dimanganese phosphide (No. 189), NSP calculation by AM05 → average volume per atom 10.6 A^3/atom [experiment: Mn2P (P-62m): volume = 12.26 Å³/atom (diffraction)]
Al2 La1 N4 Sc1 (No. 166) by PBEsol → average volume per atom 11.1 A^3/atom
Ge1 I3 Tl1 (No. 160), +0.8% axial strain in the [0001] direction by r2SCAN → average volume per atom 43.9 A^3/atom
Re1 S2 Te2 V1 (No. 187) by rev-vdW-DF2 → average volume per atom 21.3 A^3/atom
Mo1 N2 W1 (No. 156), +1% equibiaxial strain in (10-10) by PET-OMAD-S (machine-learned potential) → average volume per atom 10.0 A^3/atom
Zr5Nb (Pmm2) by PBEsol → average volume per atom 21.4 A^3/atom
Co3NiSi4 (R3), +1.2% uniaxial strain along [0001] by GFN1-xTB (tight binding) → average volume per atom 11.7 A^3/atom
bismuth scandate (No. 156) by r2SCAN → average volume per atom 13.3 A^3/atom [experiment: BiScO3 (C2): volume = 13.73 Å³/atom (diffraction)]